First-principles data

Ta₂RhC [No. 166], Nb incorporated on the Ta sublattice, 1 out of 14 / HSE12 / near-Fermi-level density of states (DOS, window half-width ≈ 0.4 eV): 0.339 states/eV per atom
Y₃GaN [No. 63], neutral Y vacancy (14-fold site), 30-atom simulation cell, with respect to the elemental phases / PET-MAD-S 1.6 (machine-learned potential) / formation energy: 2.30 eV
NpAu2Si2 [I4/mmm], (100) surface, 8.3 Å film / DFT-PBEsol / total magnetic moment per atom: 0.84 μB per atom
Fe₂Ir₄Pt₃ [No. 12] / DFT-HSE06 (remark: not the ground state; doubtful) / mean atomic volume: 14.2 Å^3/atom
Pb₃SnS₂Se₂ [No. 25], neutral Pb vacancy (site 2 of 3), 32-atom supercell / GAM / computed width of the largest electronic gap close to EF: 0.379 eV / computed gap between the highest occupied and lowest unoccupied levels: 0.000 eV
Rh₃Zn₂Al [No. 65], (010) face, 6.3 Å slab / DFT-r2SCAN / average nearest-neighbor distance: 2.546 Å / slab thickness between the outermost nuclei: 4.385 Å / min. internuclear distance: 2.533 Å
Ti2CoNiSi2 [Pmc21], neutral Co-on-Ni antisite, 24-atom cell, from the pure elements / DFT-PBEsol / formation energy: 0.06 eV
Mn₂Fe₃Pd [No. 12], (010) face, 3.5 Å slab / DFT-r2SCAN / near-Fermi-level density of states (DOS, window half-width ≈ 0.2 eV): 0.543 states/eV per atom / DOS spin polarization near EF: -53.50 % / maximum site-projected spin moment: 3.953 Bohr magnetons
FeCo2Ni4 [R3m] / EAM (force field) (remark: without LO-TO splitting) / maximum zone-center phonon frequency (no LO-TO splitting): 309 cm^-1
LaTaN₂O [No. 57] / DFT-HSE06 / computed smallest valence-to-conduction band gap at the same k-point: 2.534 eV [measured: LaTaN2O (alloy, Imma): band gap 2.0 eV (optical measurement)]
Zn2WO4 [C2/c], (001) surface, 8.7 Å film / DFT-r2SCAN (remark: doubtful: the cells may differ in a second way, such as a distortion that only some of them made, so their differences needn't come from the stated change) / specific surface energy: 0.87 J m-2
BaIrPdIn₂ [No. 67], Cd incorporated on the In sublattice (5-fold site), 1 out of 12 / PET-OMat-S (machine-learned potential) / substitution energy: 0.53 eV
MgB₄ [No. 62], Fe incorporated on the B sublattice (6-fold site), 1 out of 32 / PBEsol+SOC (remark: doubtful: the moment doesn't fit the electron count, so bands are partly filled on this k-mesh) / net spin magnetic moment per cell: 0.556 Bohr magnetons / maximum site-projected spin moment: 0.280 Bohr magnetons / maximum absolute local orbital moment: 0.004 Bohr magnetons
Ga₂Al₁₀AsP₇Sb₄ [No. 8] / PET-MAD-S 1.6 (machine-learned potential) / incompressibility: 67 GPa
Cs2VF4 [I4/mmm], (100) surface, 6.3 Å film / DFT-HSE06 (remark: not the ground state) / computed band-gap energy: 1.58 eV
V₂IrTe₆ [No. 12], (010) face, 5.9 Å slab / DFT-r2SCAN / specific surface energy: 0.82 J m-2
Co6TiSi4 [P-6m2] / DFT-PBEsol / mean atomic volume: 11.3 Å^3/atom
In₅GaP₂As₄ [No. 156], neutral In-on-P antisite defect (next to 4 In), 36-atom supercell / MS-PBEl (remark: doubtful: the moment doesn't fit the electron count, so bands are partly filled on this k-mesh) / net spin magnetic moment per cell: 1.547 Bohr magnetons / maximum site-projected spin moment: 0.216 Bohr magnetons
Cr23C6 [Fm-3m] / MS0 / near-Fermi-level density of states (DOS, window half-width ≈ 0.4 eV): 0.724 states/eV per atom
CaCo₂Sn₂ [No. 139], (101) face, 3.9 Å slab / WC / total magnetic moment per atom: 0.43 μB per atom
VMo₅ [No. 65], (100) face, 8.8 Å slab / DFT-PBEsol (remark: doubtful) / near-Fermi-level density of states (DOS, window half-width ≈ 0.2 eV): 0.810 states/eV per atom
GeSb₄Se₄ [No. 164], In incorporated on the Ge sublattice, 1 out of 4 / r2SCAN+rVV10+SOC (remark: doubtful: it includes the strain energy of another functional's geometry) / substitution energy: -0.72 eV
AgSbOS [No. 129] / HSE06+D3 / computed band-gap energy: 0.91 eV
MgTaIrZn [F-43m] / DFT-PBEsol / incompressibility: 178 GPa